{"formula": "Zn2Si", "sg": "Fm-3m", "case": "+2% biaxial strain in the (001) plane, other dimensions held", "xc": "OFR2", "density of electronic states g(E) within roughly 0.2 eV on either side of the Fermi level [states/eV per atom]": 0.214, "Fermi-surface average of vF [10⁵ m/s]": 9.952, "strain energy Es [meV/atom]": 5.136, "⟨σ∥⟩ (tension positive) [GPa]": 3.106}
{"formula": "Bi2Te2Se", "sg": "Immm", "measured": "Bi2Te2Se (ordered tetradymite, quintuple layers Te-Bi-Se-Bi-Te, R-3m): highest zone-centre phonon 154.6 cm⁻¹ (single crystal, 10 K, Raman scattering)", "xc": "MACE-MPA-0 (machine-learned potential)", "remark": "without LO-TO splitting", "ω_max(Γ) [cm⁻¹]": 125}
{"formula": "Hf2CrN", "sg": "R-3m", "xc": "HSE03", "net spin moment [μ_B/atom]": 1.07}
{"formula": "Co2Ni3Ag", "sg": "P4/mmm", "case": "(001) plane strained biaxially by +1.5%", "xc": "r2SCAN+SOC", "net spin moment [μ_B/atom]": 0.97}
{"formula": "NaMg2AlTe4", "sg": "I-42m", "xc": "PBEsol", "remark": "without LO-TO splitting", "ω_max(Γ) [cm⁻¹]": 310}
{"formula": "Al2ZrO5", "sg": "Cmcm", "case": "(001) plane strained biaxially by -0.5%", "xc": "HSE06", "theoretical band-gap energy [eV]": 6.48}
{"formula": "InAl3N2As2", "sg": "P3m1", "xc": "LDA", "min. optical phonon freq. at Γ (imag. as negative) [cm⁻¹]": 53.67}
{"formula": "bcc Rh", "measured": "Rh (Fm-3m): band gap 0 eV (a metal, no gap)", "xc": "PBEsol+DMFT", "theoretical band-gap energy [eV]": 0.00}
{"formula": "IrAgCu2", "sg": "P2/m", "xc": "BLYP", "density of electronic states g(E) within roughly 0.2 eV on either side of the Fermi level [states/eV per atom]": 0.769, "Fermi-surface average of vF [10⁵ m/s]": 3.541}
{"formula": "BaTe3", "sg": "C2/m", "xc": "LDA", "min. optical phonon freq. at Γ (imag. as negative) [cm⁻¹]": 37.56}
{"formula": "Ga2Al2P3N", "sg": "R3m", "xc": "PET-OMat-S (machine-learned potential)", "remark": "without LO-TO splitting", "ω_max(Γ) [cm⁻¹]": 564}
{"formula": "BaGa2O4", "sg": "C2", "xc": "HSE06", "hole eff. mass (directional harmonic avg.) [mₑ]": 1.416, "G_VRH [GPa]": 35.57, "isotropic Young's modulus in the Voigt–Reuss–Hill (VRH) scheme [GPa]": 91.92, "ω_max(Γ) of the simulation cell [cm⁻¹]": 798.5, "Poisson's ratio from the Hill-averaged bulk and shear moduli": 0.292, "vL (polycrystal) [km s⁻¹]": 4.880}
{"formula": "ordered Hf0.75Ti0.25N", "sg": "P4/mmm", "xc": "mBEEF", "density of electronic states g(E) within roughly 0.2 eV on either side of the Fermi level [states/eV per atom]": 0.344}
{"formula": "CuPd", "sg": "P3m1", "case": "lattice parameters set to RhPd values", "xc": "LDA", "density of electronic states g(E) within roughly 0.2 eV on either side of the Fermi level [states/eV per atom]": 0.594, "Fermi-surface average of vF [10⁵ m/s]": 5.427}
{"formula": "TiAl4", "sg": "I4/mmm", "xc": "PET-OMAD-S (machine-learned potential)", "E_f [eV atom⁻¹]": -0.16}
{"formula": "MgPb2SSe2", "sg": "P3m1", "xc": "r2SCAN", "volume [Å^3/atom]": 25.4}